First-principles data

According to GLLB-SC, hexagonal Al1 Ga2 P3 (P63mc) has a calculated direct band gap of 2.617 eV.

According to hybrid DFT (HSE06), MgCdZn3S5 (R3m) (+2% biaxial strain in the (0001) plane, other dimensions held) has a calculated direct band gap of 2.812 eV.

At the AM05 level, rhombohedral H4 Te1 Y2 (R-3m) shows a calculated direct band gap of 1.173 eV.

At the DFT (PBEsol) level, rhombohedral In2 N7 Sc3 Y2 (R3m) (-3% biaxial strain in the (0001) plane) shows a calculated direct band gap of 0.910 eV.

According to PBEsol0+SOC, rhombohedral ordered Al0.4Ga0.6P0.8Sb0.2 (R3m) has a calculated direct band gap of 1.172 eV.

According to hybrid DFT (HSE06), monoclinic ordered Cd0.25Zn0.75WO4 (P2) has a calculated direct band gap of 4.472 eV.

According to DFT (PBEsol), tetragonal Br4 K2 Te1 (I4/mmm) (on the lattice of K2TeI4) has a calculated direct band gap of 1.829 eV.

At the PBE0 level, ullmannite-type IrSbS shows a calculated direct band gap of 3.167 eV.

At the hybrid DFT (HSE06) level, tetragonal Ba1 Na2 S2 (I4/mmm) shows a calculated direct band gap of 3.375 eV.

According to DSH, Be2SnZn2Te5 (Imm2) has a calculated direct band gap of 1.540 eV.

According to HISS, monoclinic Ge1 Li2 Pb1 S3 Se1 (Cm) (-1% biaxial strain in the (010) plane) has a calculated direct band gap of 3.182 eV.

At the hybrid DFT (HSE06) level, tetragonal Ag1 Cl4 Li3 (I-42m) shows a calculated direct band gap of 5.099 eV.

According to hybrid DFT (HSE06), rhombohedral Al5 N2 P3 (R3m) (-2.4% uniaxial strain along [11-20]) has a calculated direct band gap of 0.356 eV, an elastic strain energy of 4.597 meV per atom and a uniaxial stress σ (positive in tension) of -3.982 GPa.

At the TASK level, BaNiO2 (Cmcm) (+2.4% shear strain between [001] and [010]) shows a calculated direct band gap of 0.942 eV.

At the hybrid DFT (HSE06) level, monoclinic Ag2 H1 I1 Se1 (P21/m) shows a calculated direct band gap of 1.593 eV.

According to DFT (PBEsol), CaMgSi (F-43m) has a calculated direct band gap of 1.073 eV. In the lab, CaMgSi (Pnma) shows a band gap of 0.26 eV (photoemission).